crystal & space group & system & measured & method & remark & result \\
\hline
monoclinic As4 Se4 & No. 14 & - & volume = 26.63 Å³/atom (diffraction) & HSE06+D3 & - & V/N 24.4 Å³ per atom \\
TaNbC2 & R-3m & - & - & DFT (r2SCAN) & - & V/N 11.2 Å³ per atom \\
Na2Bi4O7 & C2/c & - & - & hybrid DFT (HSE06) & - & calculated VBM–CBM gap 3.79 eV \\
Ca2SbH & P4/nmm & - & - & DFT (r2SCAN) & - & total magnetic moment per atom 0.00 μB/atom \\
tetragonal F5 Pb2 Rb1 & No. 140 & - & - & r2SCAN+rVV10 & - & V/N 18.3 Å³ per atom \\
tetragonal Fe1 Pt6 Zn1(001) slab & No. 123 & - & - & DFT (r2SCAN) & - & surface energy σ 1.91 J m-2 \\
orthorhombic As1 N1 Sc3 & No. 63 & - & - & DFT (r2SCAN) & - & mass density 4.52 g/cm3; ΔE vs. competing phases 42 meV/atom; cohesive energy per atom 5.45 eV per atom; electronic density of states at the Fermi level N(EF) 0.62 per eV per atom \\
tetragonal As2 Ca2 O1 Sr2 & No. 139 & - & - & r2SCAN+rVV10 & - & total magnetic moment per atom 0.00 μB/atom \\
orthorhombic B1 P1 Si2 & No. 24 & - & - & hybrid DFT (HSE06) & - & calculated VBM–CBM gap 0.70 eV \\
TiSnSb & Fddd & (010) surface & - & DFT (r2SCAN) & - & surface energy σ 0.97 J m-2 \\
pseudobrookite Fe2TiO5 & - & start: r²SCAN & band gap = 2.3 eV (pseudobrookite) & G0W0@r2SCAN & - & fundamental gap from single-shot GW on top of r²SCAN 2.85 eV; G0W0/r2SCAN lowest spin-allowed direct bandgap 2.87 eV; spin splitting of the conduction band edge (r2SCAN+G0W0) 0.00 eV; energy separation between the spin-up and spin-down valence band maxima in single-shot GW starting from r2SCAN 0.00 eV \\
monoclinic ordered ZnSnAs1.5P0.5(100) slab & No. 5 & - & - & r2SCAN+rVV10 & - & surface energy σ 0.88 J m-2 \\
trigonal Mn3 Se6 Si2(10-10) slab & No. 163 & - & - & DFT (r2SCAN) & - & surface energy σ 0.41 J m-2 \\
AlTi4N3 & P63/mmc & (10-10) surface & - & DFT (r2SCAN) & - & surface energy σ 1.92 J m-2 \\
Mn2Al & I4/mmm & (107) surface & - & DFT (r2SCAN) & - & surface energy σ 1.86 J m-2 \\
Cu4Te3S & Pmn21 & - & - & r2SCAN+rVV10 & - & mass density 6.23 g/cm3; ΔE vs. competing phases 42 meV/atom; cohesive energy per atom 3.47 eV per atom; electronic density of states at the Fermi level N(EF) 0.69 per eV per atom \\
rhombohedral As1 Hg1 P1 & No. 160 & - & - & r2SCAN+rVV10 & - & mass density 6.85 g/cm3; ΔE vs. competing phases 63 meV/atom; cohesive energy per atom 2.39 eV per atom \\
tetragonal B4 Ir4 Sr1 & No. 86 & - & - & DFT (r2SCAN) & - & total magnetic moment per atom 0.00 μB/atom \\
Ge3Te4 & R-3m & - & - & optB86b-vdW & - & total magnetic moment per atom 0.00 μB/atom \\
orthorhombic Rh2 Si3 Y3 & No. 63 & - & - & the RPA on formation and cohesion (on r2SCAN's orbitals) & - & E_f (RPA) -1.03 eV per atom; cohesive energy E_coh from ACFDT-RPA 5.72 eV per atom \\
monoclinic B1 Cl1 Mg2 N2 & No. 15 & - & - & DFT (r2SCAN) & - & total magnetic moment per atom 0.00 μB/atom \\
rhombohedral K2 Mn1 O8 Sn3 & No. 160 & - & - & hybrid DFT (HSE06) & - & calculated minimum direct band gap 2.22 eV; mass density 4.49 g/cm3; ΔE vs. competing phases 12 meV/atom \\
half-Heusler TiPtSn & F-43m & - & - & hybrid DFT (HSE06) & - & calculated VBM–CBM gap 1.31 eV \\
orthorhombic B1 Cr1 O4 Pb1 & No. 62 & transition: Néel & Curie-Weiss temperature = -45 K & HSE06 fit to orders & from a doubtful fit & Curie-Weiss temperature from HSE06 energy mapping -9 K \\
FeSbS & P21/c & (010) surface, no spin & - & DFT (r2SCAN) & - & surface energy σ 1.02 J m-2 \\
hexagonal ordered InTe0.5Se0.5 & No. 187 & - & - & r2SCAN+rVV10 & - & V/N 32.5 Å³ per atom \\
monoclinic Ba1 Cr1 F7 Mg1 & No. 14 & - & - & r2SCAN+DMFT at 600 K, paramagnetic & - & maximum root-mean-square z component of the instantaneous local moment in DMFT 3.01 μB; largest long-time local moment (z component, paramagnetic DMFT) 2.93 μB; DMFT band gap in the paramagnetic phase 4.94 eV \\
orthorhombic Au1 Sn1 Y2 & No. 38 & - & - & DFT (r2SCAN) & - & ΔHf -0.91 eV per atom \\
Mg2FeH6 & Fm-3m & - & - & hybrid DFT (HSE06) & - & calculated minimum direct band gap 4.25 eV \\
cubic S2 Sn1 & No. 227 & - & S2 Sn1 (berndtite, P-3m1): bulk modulus = 29 GPa (single crystal, linear P-V fit to 5 GPa, static compression) & DFT (r2SCAN) & - & B 45 GPa; G-modulus 30 GPa; Young's modulus E 73 GPa \\
trigonal Ba2 Br1 H3 & No. 164 & - & - & hybrid DFT (HSE06) & - & calculated minimum direct band gap 3.43 eV \\
alpha-Cu2V2O7 & - & transition: Néel & - & r2SCAN fit to orders & - & mean-field T_N from exchange constants fitted to magnetic orderings 48 K; Curie–Weiss temperature ΘCW from exchange parameters fitted to magnetic orderings -39 K; width of the magnon spectrum from mapping the energies of magnetic orders onto a spin model 28 meV; spin-wave velocity vsw from exchange constants fitted to different magnetic orders 10.6 km s⁻¹ \\